Calculated properties

Q: What does HSE06 give for Sc2SiO5 in P-1?
A: The ΔEf is -3.43 eV atom⁻¹.

Task: estimate the r²SCAN result for monoclinic RuAsP in P2₁/c, monoclinic.
Answer: ΔEf -0.56 eV atom⁻¹

Q: What does HSEsol give for monoclinic SrSc₂Se₄ in P2/m, monoclinic?
A: The ΔEf is -2.06 eV atom⁻¹.

Task: estimate the r2SCAN+rVV10 result for rhombohedral PbY₂Te₄ in R3̄m, rhombohedral.
Answer: ΔEf -1.28 eV atom⁻¹

Q: What does r²SCAN give for Sr10Ni5O19 in C2/m?
A: The ΔEf is -2.25 eV atom⁻¹.

Task: estimate the r2SCAN+rVV10 result for MoN2 in P63/mmc (no spin).
Answer: ΔEf 0.26 eV atom⁻¹

Q: What does r2SCAN+rVV10 give for trigonal Ga₂Al₂Si₁₁C₁₁O₆ in P3m1, trigonal?
A: The ΔEf is -1.00 eV atom⁻¹.

Q: What does r2SCAN+rVV10 give for Sc4GeAs2Te4 in P2/m?
A: The ΔEf is -1.20 eV atom⁻¹.

Task: estimate the r²SCAN result for tetragonal Ti₇Pd₁₁In₂ in I4/mmm, tetragonal.
Answer: ΔEf -0.60 eV atom⁻¹

Q: What does HSE06+D3 give for wurtz-stannite Li₂CdGeS₄?
A: The ΔEf is -1.00 eV atom⁻¹.

Q: What does r2SCAN+rVV10 give for Pb26BeS27 in R3m (no spin)?
A: The ΔEf is -0.67 eV atom⁻¹.

Q: What does r²SCAN give for tetragonal LiHf₂TaN₄ in P4/mmm, tetragonal?
A: The ΔEf is -1.61 eV atom⁻¹.

Task: estimate the HSE06 result for triclinic SrGd₁₁Cu₃ZrO₂₄ in P1, triclinic.
Answer: ΔEf -2.90 eV atom⁻¹

Task: estimate the r²SCAN result for kagome Fe3Sn2 in R-3m.
Answer: ΔEf 0.07 eV atom⁻¹

Task: estimate the HSEsol result for monoclinic NaMgZnBeScSe₅ in Pm, monoclinic.
Answer: ΔEf -1.33 eV atom⁻¹

Q: What does r²SCAN give for orthorhombic RuOs in Pmma, orthorhombic?
A: The ΔEf is -0.01 eV atom⁻¹.

Q: What does r²SCAN give for raspite (lead(II) tungstate)?
A: The ΔEf is -2.08 eV atom⁻¹.
Experiment gives PbWO4 (I41/a) a formation enthalpy of -1121 kJ/mol, or -1.937 eV/atom (298 K, Kubaschewski's thermochemical tables).

Task: estimate the r2SCAN+D4 result for AlTe2 in P63mc.
Answer: ΔEf -0.28 eV atom⁻¹

Task: estimate the r²SCAN result for monoclinic Co₃NiPt₅ in C2, monoclinic.
Answer: ΔEf -0.10 eV atom⁻¹

Task: estimate the r²SCAN result for tetragonal gallium orthovanadate in P4₂/nmc, tetragonal.
Answer: ΔEf -2.30 eV atom⁻¹

Task: estimate the r²SCAN result for NiPd3 in P-3m1.
Answer: ΔEf -0.01 eV atom⁻¹

Q: What does LDA give for orthorhombic LuIr₃Ge₂ in Imma, orthorhombic?
A: The ΔEf is -0.57 eV atom⁻¹.

Task: estimate the r²SCAN result for tetragonal Si₅O₄Se₆ in P4₂/m, tetragonal.
Answer: ΔEf -1.46 eV atom⁻¹

Task: estimate the r2SCAN+U result for monoclinic NbWO₅ in C2/m, monoclinic.
Answer: ΔEf -2.54 eV atom⁻¹

Task: estimate the r²SCAN result for trigonal Ni₇Si₂ in P3̄1m, trigonal.
Answer: ΔEf -0.37 eV atom⁻¹

Q: What does r2SCAN+rVV10 give for orthorhombic La₅RhTe₄ in Pccm, orthorhombic (without spin polarization)?
A: The ΔEf is -1.59 eV atom⁻¹.

Q: What does r2SCAN+U give for rhombohedral Ni₃Mn₃(AsO₄)₄ in R32, rhombohedral?
A: The ΔEf is -1.59 eV atom⁻¹.

Q: What does r2SCAN+rVV10 give for monoclinic TlAc₃O₃ in C2/m, monoclinic?
A: The ΔEf is -2.75 eV atom⁻¹.

Task: estimate the PBE0 result for triclinic Lu₈YAl₇O₂₄ in P1̄, triclinic.
Answer: ΔEf -3.42 eV atom⁻¹

Q: What does r²SCAN give for Ta6Ir2Pt5Sn7 in P1?
A: The ΔEf is -0.58 eV atom⁻¹.

Q: What does r²SCAN give for orthorhombic KC₃ON₄H in Fdd2, orthorhombic?
A: The ΔEf is -0.47 eV atom⁻¹.

Q: What does r2SCANh give for trigonal Al₃₈VN₃₉ in P31m, trigonal?
A: The ΔEf is -1.61 eV atom⁻¹.